trigonal SrBa2As2 [No. 164], under biaxial strain of +1.5% in the (0001) plane
functional: LDA
volume: 35 Å3/atom

tetragonal Pd2Zr [No. 139]
functional: N12
volume: 17 Å3/atom

Sn3Si2Ge [Cm]
functional: HISS
volume: 27 Å3/atom

tetragonal AlAg [No. 123]
functional: EAM (force field)
volume: 17 Å3/atom
lab value: AlAg (R-3m): volume 17.18 Å³/atom (diffraction)